DFT results

K₄HgP₂(112̄0) slab (R3̄m), d_slab = 5.6 Å by GGA-PBE → E_vac − E_VBM 2.1 eV
SnSiO4 (Pc), (010) surface, 10.7 Å film by GGA-PBEsol → E_vac − E_VBM 8.0 eV
GaP(110) slab, d_slab = 17.3 Å by vdW-DF-C09 → E_vac − E_VBM 5.2 eV [lab value: ionisation energy = 5.95 eV ((110) face)]
BN (P6̄m2), isolated sheet, N = 2 layers by LDA (remark: doubtful) → E_vac − E_VBM 6.1 eV
Zr₃HfSe₈ (Pmm2), isolated sheet, N = 2 layers by LDA (remark: doubtful) → E_vac − E_VBM 6.0 eV
K₂PbSiTe₄(010) slab (C2/m), d_slab = 4.2 Å by WC → E_vac − E_VBM 4.6 eV
cristobalite-type GeO₂(100) slab (P4₁2₁2), d_slab = 7.5 Å by PBE0@PBE → E_vac − E_VBM 9.3 eV
monoclinic NaOH (P21/m), (010) surface, 5.1 Å film by PBE+D3(BJ) → E_vac − E_VBM 4.2 eV
Pb₂SeTe(112̄0) slab (R3̄m), d_slab = 8.9 Å by HSE06@PBE → E_vac − E_VBM 5.0 eV
HfSiO₄(110) slab (F4̄3m), d_slab = 5.8 Å by GGA-PBEsol → E_vac − E_VBM 5.3 eV
Li₂GeO₃(110) slab (Cmc2₁), d_slab = 4.8 Å by RPBE → E_vac − E_VBM 5.4 eV
Ge₂BiSbTe₅(010) slab (Cm), d_slab = 12.3 Å by GGA-PBE → E_vac − E_VBM 4.7 eV